[PET-OMAD-S (machine-learned potential)] As3 B5 Ga1 N3 (space group No. 8): V/N = 12.0 Å^3/atom
[PBEsol] Sb2 Sr1 Zr1 (space group No. 166): V/N = 29.0 Å^3/atom
[PET-OMat-S (machine-learned potential)] CuNi3Sn3 (space group Cm): V/N = 17.0 Å^3/atom
[PBEsol] Ir7 Mo1 (space group No. 187): V/N = 14.2 Å^3/atom
[rVV10] C₂H₄N₂O₂ (space group No. 14), at 3 GPa: V/N = 7.9 Å^3/atom; vs measured: C2H4N2O2 (P21/c) at ambient pressure: volume 8.97 Å³/atom (100 K, diffraction)
[SevenNet-l3i5 (machine-learned potential)] Hf1 Si1 Sm1 (space group No. 139): V/N = 23.6 Å^3/atom
[LDA] Ba1 In2 O4 (space group No. 166): V/N = 16.8 Å^3/atom; vs measured: Ba1 In2 O4 (P21/c): volume 14.68 Å³/atom (diffraction)
[PBEsol] Co2AgGe4 (space group R-3m): V/N = 15.3 Å^3/atom
[LDA] Li2ZnGeS2Se2 (space group Fmm2): V/N = 20.5 Å^3/atom
[r²SCAN] Ag1 Cs2 F6 Rb1 (space group No. 225): V/N = 20.7 Å^3/atom
[PBEsol] wolframite-type nickel tungsten oxide, -1% isotropic strain within the (010) plane: V/N = 10.3 Å^3/atom; vs measured: unstrained NiWO4 (P2/c): volume 10.65 Å³/atom (diffraction)
[MACE-MPA-0 (machine-learned potential)] MnRuRhGa (space group R3m), at 6 GPa: V/N = 13.5 Å^3/atom
[r2SCAN+rVV10] Co1 Cu2 Ga1 Sc4 (space group No. 166): V/N = 16.7 Å^3/atom
[rev-vdW-DF2] Sn3 Ta2 Te10 (space group No. 164), +3% isotropic strain within the (0001) plane: V/N = 30.5 Å^3/atom
[PBEsol] B2 uranium monoarsenide: V/N = 20.5 Å^3/atom; vs measured: UAs (Fm-3m): volume 23.96 Å³/atom (diffraction)
[PET-OMat-S (machine-learned potential)] Al3 Ge3 Ir2 Rh4 (space group No. 47): V/N = 14.1 Å^3/atom
[PBEsol] Mn2 Ni1 Pd1 Pt2 Ru2 (space group No. 12): V/N = 13.3 Å^3/atom
[PET-OMat-S (machine-learned potential)] Al1 La2 Pd4 Pt2 (space group No. 12): V/N = 19.4 Å^3/atom
[PBEsol] Co1 Pt1 Si2 Sr2 (space group No. 115): V/N = 22.6 Å^3/atom
[rSCAN] hcp Cd (space group P63/mmc), at 1.5 GPa (remark: doubtful: the k-mesh, or the interpolation on it, may be too coarse): V/N = 20.9 Å^3/atom; vs measured: Cd (P63/mmc) at ambient pressure: volume 21.59 Å³/atom (diffraction)
[CHGNet 0.3.0 (machine-learned potential)] Al5 Co4 Cu1 (space group No. 166): V/N = 11.9 Å^3/atom
[r²SCAN] Zr4SnC2Sb (space group P-6m2), at 6 GPa: V/N = 17.4 Å^3/atom
[PET-OMat-S+D3(BJ) (machine-learned potential)] Mg2SiGeP2As2 (space group P1), P1 order with 58% unlike pairs: V/N = 22.4 Å^3/atom
[PBEsol] B2 Fe1 Ir1 Lu1 (space group No. 119): V/N = 11.9 Å^3/atom
[HSE06+D3] C₁₄H₄Br₁₀ (space group No. 2): V/N = 18.7 Å^3/atom; vs measured: volume 17.65 Å³/atom (273 K, diffraction)
[PBEsol] Hg1 K1 N3 O6 (space group No. 146): V/N = 14.7 Å^3/atom
[PET-MAD-S 1.6 (machine-learned potential)] Ba2 Lu2 O5 (space group No. 123), at 20 GPa: V/N = 14.6 Å^3/atom
[r2SCAN+D3(BJ)] Cd2 Ga3 Zn3 (space group No. 155), +2% isotropic strain within the (0001) plane: V/N = 17.5 Å^3/atom
[PBEsol] Al1 As1 B1 N1 (space group No. 156): V/N = 12.5 Å^3/atom
[MACE-MPA-0 (machine-learned potential)] Ca1 O6 Sn2 Sr1 (space group No. 123): V/N = 13.7 Å^3/atom
[MACE-MPA-0 (machine-learned potential)] Bi2 In5 P1 Sb2 (space group No. 119): V/N = 35.1 Å^3/atom
[LDA+U] C₁₄H₂₀AuF₁₂N₂O₂ (space group No. 13): V/N = 8.5 Å^3/atom